{"compound": "Na₃Sb₂Br₉", "space_group": "#5", "method": "DD-r2SCANH with spin-orbit coupling", "calculated band gap Eg [eV]": 2.31}
{"compound": "silicon dioxide", "space_group": "#119", "method": "r2SCAN+rVV10", "static dielectric constant κ": 3.6, "observed": "SiO2 (amorphous, vitreous silica): static permittivity 3.8 (293 K)"}
{"compound": "Cs₂Pb₂ClF₅", "space_group": "#44", "method": "DFT-HSE06", "calculated min. direct gap [eV]": 4.27}
{"compound": "CsAgAu₂S₂", "space_group": "#12", "method": "PBEsol, with the gap widened to HSE06's", "high-frequency dielectric constant with the band gap corrected to the HSE06 value": 5.2, "ε_static (Eg widened to the HSE06 value)": 7.7}
{"compound": "InSnTe₂", "space_group": "#166", "method": "r2SCAN+rVV10", "cell volume per atom [Å³/atom]": 30.6}
{"compound": "NaCaLaN₂", "space_group": "#156", "method": "r2SCAN+rVV10", "calculated min. direct gap [eV]": 2.03}
{"compound": "Lu(BF₄)F₂", "space_group": "#82", "method": "DFT-r2SCAN", "crystallographic density Dx [g/cm3]": 4.84, "cohesive energy per atom [eV/atom]": 5.66}
{"compound": "KBrCl₂", "space_group": "#205", "method": "r2SCAN+rVV10", "net magnetic moment μ [μB per atom]": 0.00}
{"compound": "Hg2Ta2SeS3", "space_group": "Pc", "method": "r2SCAN+rVV10", "remark": "the magnetic order is undecided", "net magnetic moment μ [μB per atom]": 0.04}
{"compound": "bismuth monoxide", "space_group": "#164", "method": "r2SCAN+rVV10", "calculated min. direct gap [eV]": 1.31}
{"compound": "TiSnO₄", "space_group": "#13", "method": "r2SCAN, of the electrons alone, at long wavelengths", "index of refraction (n)": 2.298, "birefringence": 0.087}
{"compound": "Cs₂PbBi₂Te₅", "space_group": "#160", "method": "r2SCAN+rVV10", "frequency of the lowest-lying optic mode at the zone centre [1/cm]": 20, "frequency of the highest optical mode at the Γ point (LO–TO splitting included) [1/cm]": 141, "mean wavenumber of the polar vibrational modes [1/cm]": 59}
{"compound": "B19 AuCd", "method": "DFT (LDA)", "E_f [eV/atom]": -0.20, "observed": "AuCd (phase not stated): formation enthalpy -9.28 kcal/mol (298.15 K)"}
{"compound": "1T-palladium ditelluride", "method": "rev-vdW-DF2", "net magnetic moment μ [μB per atom]": 0.00}
{"compound": "Cs₆Te₂ClF", "space_group": "#225", "method": "the Wannier-Mott model (on r2SCAN's masses and permittivity)", "Wannier–Mott exciton Rydberg energy Ry* [eV]": 0.202, "Wannier exciton Bohr radius aX [Å]": 9.8}
{"compound": "RbLiS", "space_group": "#129", "method": "r2SCAN+rVV10", "cell volume per atom [Å³/atom]": 23.1, "observed": "volume 23.67 Å³/atom (diffraction)"}
{"compound": "Te₂SeO₇", "space_group": "#62", "method": "r2SCAN, of the electrons alone, at long wavelengths", "birefringence": 0.113, "index of refraction (n)": 1.969}
{"compound": "NaNbSe₂", "space_group": "#194", "method": "DFT-HSE06", "cell volume per atom [Å³/atom]": 20.2, "observed": "volume 20.10 Å³/atom (diffraction)"}
{"compound": "LiCuSb", "space_group": "#186", "method": "DFT-r2SCAN", "crystallographic density Dx [g/cm3]": 5.91, "energy above the lowest-energy combination of other phases [meV atom⁻¹]": 43, "cohesive energy per atom [eV/atom]": 2.98, "D(EF) [per eV per atom]": 0.55}
{"compound": "LiCuO", "space_group": "#194", "method": "DFT-r2SCAN", "calculated min. direct gap [eV]": 1.11}
{"compound": "YCdIn2", "space_group": "P4/mmm", "method": "DFT-PBE", "E_f [eV/atom]": -0.42}
{"compound": "bismuth oxysulfide", "space_group": "#58", "method": "r2SCAN+D4", "remark": "without LO-TO splitting", "maximum zone-center phonon frequency (no LO-TO splitting) [1/cm]": 548}
{"compound": "NaAs₃O₄Cl₂", "space_group": "#1", "method": "DFT-HSE06", "calculated min. direct gap [eV]": 3.72}
{"compound": "CaTlGa", "space_group": "#187", "method": "DFT-PBE", "cell volume per atom [Å³/atom]": 25.6}